Calculated properties

- CdTe [No. 194]: PET-OMat-S (machine-learned potential) volume 29 Å³/atom; vs expt.: CdTe (F-43m): volume = 34.01 Å³/atom (diffraction)
- L11 PtCu [R-3m], +3% biaxial strain in the (0001) plane: GGA-PBE volume 14 Å³/atom
- NaCl-type ScAs, at 8 GPa: PW91 volume 19 Å³/atom; vs expt.: ScAs (Fm-3m) at ambient pressure: volume = 20.39 Å³/atom (diffraction)
- hexagonal WC: r2SCAN meta-GGA volume 10 Å³/atom; vs expt.: volume = 10.38 Å³/atom (300 K, diffraction)